Mn2FeCo (Amm2, no. 38) (under biaxial strain of +0.5% in the (001) plane) was studied in r²SCAN, where its N(E) within ~0.2 eV of EF equals 1.270 states/eV per atom, its strain energy per atom equals 0.860 meV per atom and its average in-plane stress (σxx + σyy)/2 (tensile > 0) equals 2.813 GPa.
In5N3As2 (C2, no. 5) was studied in GGA-PBEsol, where its average volume per atom equals 20 Å³/atom.
Within GGA-PBEsol, Cu3As (Pm-3n) is found to have a ΔEf of 0.1 eV per atom. When Cu3As (phase not stated) is measured, the formation enthalpy is -2.8 kcal/mol (298 K).
Within PET-OMat-S (machine-learned potential), TiNi3 (P21/m, no. 11) is found to have an elastic-constant Debye temperature TD of 456.2 K.
Within GGA-PBEsol, AgAu3In (C2/c, no. 15) is found to have a lowest ω_opt(Γ) (< 0 if imaginary) of 37.79 cm^-1.
carbon dioxide phase I ([110] axis strained uniaxially by +3%) was studied in PET-OMat-S+D3(BJ) (machine-learned potential), where its average volume per atom equals 15 Å³/atom. In the lab, unstrained CO2 (Pa-3) shows a volume of 14.82 Å³/atom (150 K, diffraction).
ordered InSe0.5S0.5 (P21/m, no. 11) was studied in LDA, where its conduction-band effective mass equals 0.09 m_0.
C4H10Cl2N10Zn (C2/c, no. 15) was studied in HSE06+D3, where its calculated smallest valence-to-conduction band gap at the same k-point equals 5.786 eV.